Crystal  Space group  lab value  Method  Atomic volume [Å3/atom]
triclinic ordered Cs1.5K1.5GdCl6  P1, #1  -  r²SCAN+rVV10  33.3
monoclinic SrCO3  P2_1/m, #11  SrCO3 (Pnma): volume 12.84 Å³/atom (diffraction)  PBE  13.9
anti-Ruddlesden-Popper Sr4P2O  -  -  r²SCAN+rVV10  26.1
orthorhombic ordered Cs0.5K0.5O  Imm2, #44  -  r2SCAN  23.1
β-Ge3N4  P6_3/m, #176  -  HSE06  12.3
cubic SrRh3B  Pm-3m, #221  -  PBE  15.6
orthorhombic SiH3Cl  Cmc2_1, #36  -  r²SCAN+D4  16.1
NiThS  P63/mmc  -  r2SCAN  17.7
rhombohedral Na3GdBr6  R-3, #148  -  r2SCAN  31.7
orthorhombic Bi2InO3I3  Pmmn, #59  -  r²SCAN+rVV10  24.5
tetragonal CaRh2GaSi  I4mm, #107  -  r²SCAN+rVV10  17.2
orthorhombic Fe2NiSi6  Cmmm, #65  -  r2SCAN  12.6
trigonal Cs2LiGaF6  P-3m1, #164  volume 17.20 Å³/atom (diffraction)  PBE0  17.6
trigonal ordered Cs1.5Li2.5Ge  P-3m1, #164  -  r2SCAN  36.1
LiN3  C2/m  -  r²SCAN+rVV10  10.4
monoclinic CaNi2PtO6  C2, #5  -  r2SCAN  12.2
CoZnAl  Fdd2  -  r2SCAN  12.4
cubic Th3GaN  Pm-3m, #221  -  r2SCAN  24.1
rhombohedral CaPb2As2  R-3m, #166  -  r²SCAN+rVV10  28.4
triclinic ordered In0.75Ga0.25S  P1, #1  -  PBE  26.8
tetragonal Au2WSe4  I-42m, #121  -  r²SCAN+rVV10  25.9
cubic BaPd  Pm-3m, #221  -  PBE  29.6
MgGeAs2  I-42d  -  r²SCANh  24.5
monoclinic GdSc4N5  C2/m, #12  -  r2SCAN  12.2